First-principles data

We ran PBEsol on MoWCSi (P3m1, #156) and found that its cell volume per atom is 12.3 A^3/atom.

When PtZrGe (F-43m, #216) (under an applied pressure of 6 GPa) is calculated with GW (G0W0 from PBEsol), the theoretical band gap Eg is 1.58 eV.

When Hf2Ge (I4/mcm) (at 9 GPa) is calculated with r2SCAN+D3(BJ)-ATM, the out-of-plane (c-axis) ρλ product is 11.09 10⁻¹⁶ Ω m².

When Ba4S3O (Pm-3m, #221) is calculated with LDA, the polycrystalline transverse sound velocity is 2.515 km/s and the Debye temperature ΘD from the average sound velocity is 271.5 K.

When ZnTe (R3m) is calculated with PET-OMat-S (machine-learned potential), the enthalpy of formation is -0.48 eV/atom. Experimentally, ZnTe (F-43m) has a formation enthalpy of -28.5 kcal/mol (298 K).

We ran r2SCAN on HgSrO2 (R-3m, #166) (ε_biax = +1.5% in the (0001) plane) and found that its cell volume per atom is 20.9 A^3/atom. In the lab, unstrained HgSrO2 (P3221) shows a volume of 20.14 Å³/atom (diffraction).

We ran PBEsol on HfSiC2 (P3m1, #156) (+3% [1-100] uniaxial strain) and found that its theoretical band gap Eg is 1.37 eV.

When K2Te (Fm-3m, #225) is calculated with r2SCAN, the theoretical direct gap Eg,dir is 2.677 eV.

When ordered ZnSe0.5Te0.5 (P-4m2, #115) (+3% [001] uniaxial strain) is calculated with LDA, the theoretical band gap Eg is 0.86 eV. Measurements on unstrained ZnSe0.5Te0.5 (alloy, F-43m) find a band gap of 2.12 eV.

When ZrCd2Al (Fm-3m) is calculated with PBEsol+SOC, the N(E) within ~0.2 eV of EF is 0.924 states/eV per atom and the mean Fermi speed is 3.834 10⁵ m/s.

When MoTa2B6 (R-3m, #166) is calculated with rSCAN, the enthalpy of formation is -0.54 eV/atom.

We ran PBEsol on Cu3Au-type Cu3Pt (ε_biax = +1.5% in the (111) plane) and found that its cell volume per atom is 12.5 A^3/atom.

When vacancy-ordered double perovskite PtCs2I6 is calculated with PBEsol, the cell volume per atom is 39.9 A^3/atom. Experimentally, PtCs2I6 (Fm-3m) has a volume of 38.59 Å³/atom (diffraction).

We ran PBEsol on TiMoC (I41md) and found that its incompressibility is 210 GPa.

When CdCl2-type CdBr2 (R-3m) (+2.4% biaxial strain in the (0001) plane) is calculated with rev-vdW-DF2, the theoretical direct gap Eg,dir is 2.444 eV. As measured, unstrained CdBr2 (R-3m) has a band gap of 4.47 eV.

When hcp Zr (+2.4% [11-20] uniaxial strain) is calculated with PBEsol, the electron-phonon resistivity at 300 K is 60.2 μΩ·cm. Measurements on unstrained Zr (P63/mmc) find a resistivity of 41 μΩ cm (293 K, soft).

We ran PBEsol on ordered PtGe0.5Si0.5 (P4/mmm, #123) (in the unit cell of Ru2GeSi) and found that its electron-phonon resistivity at 300 K is 11.6 μΩ·cm.

When In3GaSb4 (P-43m) is calculated with HSEsol (remark: doubtful: it includes the strain energy of another functional's geometry), the ΔE_mix vs. F-43m GaSb and F-43m InSb is 11.76 meV per atom.

We ran LDA on MoPt2-type Pt2W and found that its cell volume per atom is 14.6 A^3/atom.

When α-GeTe (R3m, #160) (ε_biax = +2% in the (11-20) plane) is calculated with PBEsol, the lowest zone-center optical phonon frequency (negative if imaginary) is 78.87 cm^-1.

We ran r2SCAN on rhombohedral TiBaO3 (R3m, #160) and found that its theoretical direct gap Eg,dir is 3.060 eV. Experiment gives TiBaO3 (P4mm) a smallest direct gap of 3.05 eV (298 K, optical absorption).

We ran PET-OMAD-S (machine-learned potential) on β-AlLi and found that its shear modulus (VRH average) is 32.25 GPa, its Hill Young's modulus EH is 78.73 GPa, its C11 is 68.51 GPa, its C12 is 36.21 GPa, its C44 is 51.08 GPa and its Poisson's ratio (Hill) is 0.221.

When zinc blende CdTe (+1.6% [110] uniaxial strain) is calculated with PBE+D4, the cell volume per atom is 34.7 A^3/atom. In experiments on unstrained CdTe (F-43m), the volume is 34.01 Å³/atom (diffraction).

When La2O2Te (I4/mmm) is calculated with HSE06@PBE, the theoretical band gap Eg is 3.05 eV.